With DFT (r2SCAN), we obtain for cubic H₃NiTh in Pm3̄m a net moment of 0.00 μB/atom.
With DFT (r2SCAN), we obtain for PtCdSi in Pnma a share of sunlight that a flat surface absorbs of 26 %, a plasmonic quality −ε1/ε2 at 633 nm of 1.88, a reflectance at 633 nm of 80 % and a transmittance of daylight through a film 10 nm thick of 49 %.
Calculations on monoclinic F₁₈La₅Y in C2 with DFT (PBEsol) yield a volume of 13.1 Å³/atom.
With DFT (r2SCAN), we obtain for tetragonal CeSi₂ in I4₁/amd a density of 5.34 g/cm³, an energy above competing phases of -15 meV/atom, a cohesive energy of 5.11 eV/atom and a states at Fermi level of 0.71 per eV per atom. Measurements on it find a density of 5.41 g/cm³.
With DFT (r2SCAN), we obtain for tetragonal Ag₂BeSiTe₄ in I4̄ a net moment of 0.00 μB/atom.
With Boltzmann equation in PET-MAD, on a structure that the potential relaxed and DFT didn't, we obtain for monoclinic MgP₄ in P2₁/c (temperature: 300) a mean lattice thermal conductivity at 300 K by the Boltzmann equation in a learned potential of 7.55 W/(m K), a lattice thermal conductivity in its best direction at 300 K by the Boltzmann equation in a learned potential of 8.93 W/(m K), a lattice thermal conductivity in its worst direction at 300 K by the Boltzmann equation in a learned potential of 6.00 W/(m K), a ratio of the best direction's lattice thermal conductivity to the worst's at 300 K by the Boltzmann equation in a learned potential of 1.49, a mean lattice thermal conductivity with one isotope of each element at 300 K by the Boltzmann equation in a learned potential of 7.63 W/(m K) and a mean width of the phonons, as a share of their frequency, at 300 K by the Boltzmann equation in a learned potential of 1.1 %.
With DFT (PBE), we obtain for trigonal Ag₅Mg in P3̄m1 a volume of 18.2 Å³/atom.
Calculations on tetragonal AsPtSr in I4₁md with DFT (r2SCAN) yield a width of the hyperbolic range of photon energy of 0.00 eV, a chroma C* of 9, a lightness L* of 71, a redness a* of -3, a yellowness b* of 9 and a least plasma energy over polarisations of 3.24 eV.
With hybrid DFT (HSE06), we obtain for orthorhombic AlO₄Sb in P2₁2₁2 an energy of formation of -2.11 eV/atom.
With hybrid DFT (HSE06), we obtain for orthorhombic LiN₃Si₂ in Cmc2₁ a computed least direct gap of 6.98 eV.
Calculations on rhombohedral BCPSi in R3m with r2SCAN with independent particles and HSE06's gap, where absorption reaches 1 per μm (remark: by direct transitions alone, 1.46 eV above the indirect gap) yield a photon energy at which absorption reaches 1 per μm of 3.07 eV.
Calculations on hexagonal AsBa₃N in P6₃/mmc (element: Ba) with PET-OMAD, harmonic (on a structure that the potential relaxed and DFT didn't) yield a lowest optical phonon at Γ (negative if imaginary) by a learned potential of -30 cm⁻¹, a highest phonon at Γ without the LO shift by a learned potential of 477 cm⁻¹, a lowest phonon among the waves that double the cell (negative if imaginary) by a learned potential of -27 cm⁻¹, a most imaginary phonon (negative, or 0 if there is none) by a learned potential of -30 cm⁻¹ and a top of the phonon spectrum by a learned potential of 477 cm⁻¹.
With DFT (r2SCAN), we obtain for orthorhombic N₃NpSr in Ibam an electronic permittivity of 12.14, a lowest optical vibration of -25 cm⁻¹ and a highest vibration at Γ, with the longitudinal shift of 862 cm⁻¹.
With r2SCAN, from the Fermi surface, we obtain for tetragonal Nb₄TaTe₄ in I4/m a mean plasma frequency of 1.30 eV.
Calculations on PdCu3H in Pm-3m with DFT (r2SCAN) yield a net moment of 0.00 μB/atom.
Calculations on orthorhombic CaIrSb in Pnma with DFT (r2SCAN) yield a share of sunlight that a flat surface absorbs of 46 %, a plasmonic quality −ε1/ε2 at 555 nm of 0.13, a reflectance at 555 nm of 52 %, a transmittance of daylight through a film 10 nm thick of 44 % and a contrast of the reflectance between polarisations at 555 nm of 19 points.
With DFT (r2SCAN), we obtain for orthorhombic KO₆Se₂Y in Pnma a density of 3.78 g/cm³, an energy above competing phases of -34 meV/atom and a cohesive energy of 4.65 eV/atom. When KO6Se2Y (Pnma) is measured, the density is 3.831 g/cm³ (calculated from X-ray cell).
Calculations on monoclinic CaH₇ReSc in C2 (element: H) with PET-MAD, harmonic (on a structure that the potential relaxed and DFT didn't) yield a lowest optical phonon at Γ (negative if imaginary) by a learned potential of 132 cm⁻¹, a highest phonon at Γ without the LO shift by a learned potential of 1863 cm⁻¹, a lowest phonon among the waves that double the cell (negative if imaginary) by a learned potential of -85 cm⁻¹, a most imaginary phonon (negative, or 0 if there is none) by a learned potential of -85 cm⁻¹ and a top of the phonon spectrum by a learned potential of 1863 cm⁻¹.
Calculations on monoclinic CaO₆SrZr₂ in P2₁/m with DFT (r2SCAN) yield a volume of 13.4 Å³/atom.
With the learned potential PET-MAD, at its own relaxed structure and not DFT's, we obtain for rhombohedral H₂Rh in R3̄m a volume in a learned potential, at its own relaxed structure of 6.84 Å³ per atom, a formation energy in a learned potential, at its own relaxed structures of 0.080 eV per atom and an energy above rivals in a learned potential, at its own relaxed structures of 80 meV per atom.
Calculations on hexagonal GeHLiTh in P6̄m2 (temperature: 300) with self-consistent phonons (a learned potential corrected by r2SCAN, on DFT's structure as the potential relaxed it when warm) yield a lowest static frequency in the superlattice at 300 K by SCPH in a potential corrected to r2SCAN of 56 cm⁻¹, a static frequency of the softest mode that doubles the cell at 300 K by SCPH in a potential corrected to r2SCAN of 85 cm⁻¹, a static frequency of the lowest optical mode at Γ at 300 K by SCPH in a potential corrected to r2SCAN of 125 cm⁻¹, a static frequency of the lowest optical mode at Γ, if it's polar, at 300 K by SCPH in a potential corrected to r2SCAN of 125 cm⁻¹, an anharmonicity σ at 300 K by SCPH in a potential corrected to r2SCAN of 0.26 and a volume at 300 K by SCPH in a potential corrected to r2SCAN of 16.43 Å³ per atom.
With hybrid DFT (HSE06), we obtain for LiHg2AlCl6 in P1 a computed band gap of 4.20 eV.
Calculations on rhombohedral Al₃Li₁₂Sn₂Zn₃ in R3m with r2SCAN, from the optical spectrum yield a plasma energy of the free electrons of 5.05 eV.
With DFT (r2SCAN), we obtain for tetragonal InLiO₂ an electronic permittivity of 3.96, a lowest optical vibration of 130 cm⁻¹, a highest vibration at Γ, with the longitudinal shift of 672 cm⁻¹ and a frequency of Li in step with its own copies of 302 cm⁻¹.
With Boltzmann equation in PET-MAD (on a structure that the potential relaxed and DFT didn't), we obtain for ZrPtSn in F-43m (temperature: 300) a mean lattice thermal conductivity at 300 K by the Boltzmann equation in a learned potential of 12.90 W/(m K), a lattice thermal conductivity in its best direction at 300 K by the Boltzmann equation in a learned potential of 12.90 W/(m K), a lattice thermal conductivity in its worst direction at 300 K by the Boltzmann equation in a learned potential of 12.9 W/(m K), a ratio of the best direction's lattice thermal conductivity to the worst's at 300 K by the Boltzmann equation in a learned potential of 1.00, a mean lattice thermal conductivity with one isotope of each element at 300 K by the Boltzmann equation in a learned potential of 13.40 W/(m K) and a mean width of the phonons, as a share of their frequency, at 300 K by the Boltzmann equation in a learned potential of 0.5 %.
Calculations on orthorhombic La₂O₆W in Ccce with DFT (r2SCAN) yield a volume of 15.0 Å³/atom. Experiment gives La2O6W (Pmn21) a volume of 15.04 Å³/atom (298 K, diffraction).
Calculations on tetragonal B₂BeCaO₅ in I4̄ (gap: HSE06, wavelength: 589, thickness: 500) with DFT (r2SCAN) yield a computed Kane energy of the transition across the least direct gap of 0.33 eV.
Calculations on trigonal Co₃MnSnV in P3̄m1 with DFT (r2SCAN) yield a largest atomic moment of 3.45 μB, a magnetisation of 1.06 T, a size of the spin polarisation at Fermi level of 100 % and a lead of parallel spins over the best other order of 19 meV per magnetic atom.
Calculations on cubic GaMgNi₂ in Fm3̄m with DFT (r2SCAN) yield a share of sunlight that a flat surface absorbs of 39 %, a plasmonic quality −ε1/ε2 at 800 nm of 0.65, a reflectance at 800 nm of 62 %, a transmittance of daylight through a film 10 nm thick of 42 % and a contrast of the reflectance between polarisations at 800 nm of 0 points.
Calculations on tetragonal CdSe₄SnTl₂ in I4̄2m with DFT (r2SCAN) yield an energy of formation of -0.57 eV/atom.
With DFT (r2SCAN), we obtain for trigonal BGeLaO₅ in P3₁ a volume of 12.2 Å³/atom. Experimentally, it has a volume of 12.23 Å³/atom (diffraction).
With r2SCAN+rVV10, we obtain for tetragonal NaO₄Ru in I4₁/a a volume of 13.0 Å³/atom.